Computed values

Q: What does DFT (PBEsol) give for MgAgZn2Te4 (space group Ama2) (on the lattice of MgAgZn2Se4)?
A: The calculated band gap is 0.00 eV.

Q: What does r2SCAN-L give for Co$_2$Pt (space group P$\bar{3}$m1) (biaxial ε$_∥$ = -1%, (0001) plane)?
A: The magnetic moment is 1.26 μ_B/atom.

Task: estimate the WC result for MnNiGe (space group P6$_3$/mmc) (spin spiral with a rotation angle of 90°).
Answer: magnetic moment 0.00 μ_B/atom

Task: estimate the DFT (r2SCAN) result for Fe$_3$Pt$_2$Pd (space group Imma) (non-spin-polarized).
Answer: cell length a 3.725 angstrom, cell length b 7.306 angstrom, c 11.17 angstrom, D$_{calc}$ 14.51 g/cm³ and mean NN distance 2.602 angstrom

Q: What does DFT (r2SCAN) give for Ca$_2$IrO$_4$ (space group P4/mmm) (remark: doubtful: a missing or small moment may come from starting with too little spin, or none)?
A: The V/N is 13.6 A^3/atom.
In experiments on Ca2IrO4 (P-62m), the volume is 11.70 Å³/atom (diffraction).

Task: estimate the DFT (PBEsol) result for In2CuSn (space group Fm-3m) (at 4 GPa).
Answer: V/N 20.8 A^3/atom

Task: estimate the DFT (r2SCAN) result for AgCuZnSnSe$_4$ (space group C2) (atomic ordering with C2 symmetry).
Answer: E − E(I$\bar{4}$ ordering) -3.059 meV atom⁻¹

Q: What does vdW-DF3-opt1 give for Hg$_8$Ge (space group I4/mmm)?
A: The V/N is 23.7 A^3/atom.

Task: estimate the DFT (r2SCAN) result for Ag$_8$SF$_6$ (space group R$\bar{3}$).
Answer: harmonic average of the effective mass of holes over crystal directions 1.225 m_e

Task: estimate the DFT (r2SCAN) result for CoPt$_3$ (space group P4/nmm) (remark: doubtful).
Answer: Hill shear modulus 74.18 GPa, E$_{Hill}$ 202.7 GPa, elastic stiffness constant C$_{11}$ 393.5 GPa, elastic stiffness constant C$_{12}$ 138.4 GPa, elastic stiffness constant C$_{13}$ 224.3 GPa and elastic stiffness constant C$_{33}$ 318.5 GPa

Q: What does DFT (PBEsol) give for MgHg2Zn3Te6 (space group P3m1)?
A: The harmonic average of the effective mass of holes over crystal directions is 0.116 m_e.

Q: What does PET-OMat-S (machine-learned potential) give for Ti$_5$Al$_3$ (space group I4/mcm)?
A: The formation energy is -0.27 eV per atom.

Task: estimate the vdW-DF3-opt1 result for ZnSc$_2$HfO$_6$ (space group P$\bar{6}$m2).
Answer: V/N 12.1 A^3/atom

Q: What does DFT (r2SCAN) give for Pd (space group Fm-3m) (+0.75% biaxial strain in the (111) plane)?
A: The V/N is 15.1 A^3/atom.
When unstrained Pd (Fm-3m) is measured, the volume is 14.71 Å³/atom (diffraction).

Task: estimate the PBEsol+D3(BJ) result for BaAuSn (space group P6$_3$/mmc) (remark: doubtful: it includes the strain energy of another functional's geometry).
Answer: energy per atom referenced to the P$\bar{6}$m2 structure 54.18 meV atom⁻¹

Task: estimate the r2SCAN+D3(BJ) result for montroydite (HgO) (space group Pnma) (under uniaxial strain of +1.5% in the [100] direction).
Answer: cell length a 6.787 angstrom, cell length b 5.464 angstrom, c 3.503 angstrom, D$_{calc}$ 11.07 g/cm³, mean NN distance 2.059 angstrom and minimum first-shell distance around O 2.059 angstrom
In the lab, HgO (Pnma) shows a = 6.613, b = 5.521, c = 3.522 Å (diffraction, on the paper's own axes). In the lab, unstrained HgO (montroydite, Pnma) shows a density of 11.23 g/cm³ (298 K).